Calculated properties

SevenNet-l3i5+D3(BJ) (machine-learned potential) run on ordered CuInSe1.5S0.5 [C2, no. 5], uniaxial strain ∥ [010]: +1.6% finished: volume = 23.6 Å^3/atom
PBE run on Si4Ge3Sn [Pm] finished: volume = 23.2 Å^3/atom
CHGNet 0.3.0 (machine-learned potential) run on K2AgRuF6 [Fm-3m, no. 225] finished: volume = 17.1 Å^3/atom
EAM (force field) run on PtPdCo2 [Pmmm, no. 47] finished: volume = 13.0 Å^3/atom
EAM (force field) run on CoPt2Ni3 [Cm, no. 8], (100)-plane biaxial strain: +2.4% finished: volume = 12.0 Å^3/atom
PBE run on PdPtSi2 [Pmn21, no. 31], (001)-plane biaxial strain: +1% finished: volume = 15.4 Å^3/atom
PET-OMat-S (machine-learned potential) run on MnFeAs [P-62m, no. 189], at 6 gigapascals finished: volume = 12.4 Å^3/atom; vs experimental value: MnFeAs (P-62m) at ambient pressure: volume 13.38 Å³/atom (diffraction)
rev-vdW-DF2 run on ZnPbS2 [P4mm], at 3 GPa finished: volume = 21.3 Å^3/atom
PBEsol run on cubic perovskite SrSnO3 finished: volume = 13.3 Å^3/atom; vs experimental value: SrSnO3 (Pnma): volume 13.13 Å³/atom (diffraction)
PBE run on La2ScGaO6 [P-6m2] finished: volume = 14.9 Å^3/atom
PBE run on In [Pm-3m, no. 221], at 1 gigapascals finished: volume = 28.6 Å^3/atom; vs experimental value: In (I4/mmm) at ambient pressure: volume 25.49 Å³/atom (diffraction)
PBE run on ordered PbZr0.5Ti0.5O3 [Pmm2, no. 25], input geometry: Pmm2, No. 25 finished: volume = 14.3 Å^3/atom
PBE run on ordered Sc0.25In0.375Al0.375N [Cmm2, no. 35] finished: volume = 13.5 Å^3/atom
PBE run on LiNbF3 [P63/mmc] finished: volume = 18.6 Å^3/atom
PBE run on ScBa2NbO6 [P4/mmm], +1.6% biaxial strain in the (001) plane finished: volume = 14.6 Å^3/atom
MACE-MPA-0 (machine-learned potential) run on CdMnSe2 [R-3m, no. 166], (0001)-plane biaxial strain: +1.2% finished: volume = 22.5 Å^3/atom
PBEsol run on AlN [P-6m2, no. 187] finished: volume = 8.8 Å^3/atom; vs experimental value: AlN (P63mc): volume 10.43 Å³/atom (diffraction)
PBE run on ordered Ba0.5Ca0.5RuO3 [Imm2, no. 44] finished: volume = 12.6 Å^3/atom
PBE+U run on Li2Ba3V4O13 [I4/mmm, no. 139] finished: volume = 11.7 Å^3/atom
PBE run on ordered K0.5Na0.5TaO3 [P4/mmm, no. 123], (110)-plane biaxial strain: -1.2% finished: volume = 12.6 Å^3/atom
r²SCAN run on GeSiS2Se2 [C2], C2 order with 50% unlike pairs finished: volume = 25.4 Å^3/atom
GFN1-xTB (tight binding) run on B3N2P [Imm2, no. 44], uniaxial strain ∥ [100]: -0.8% finished: volume = 7.7 Å^3/atom
PBE run on LaCrGe3 [P63/mmc, no. 194] finished: volume = 19.2 Å^3/atom; vs experimental value: volume 19.20 Å³/atom (295 K, diffraction)
PBEsol run on TiNbAlC [P-6m2, no. 187], uniaxial strain ∥ [0001]: +3% finished: volume = 14.2 Å^3/atom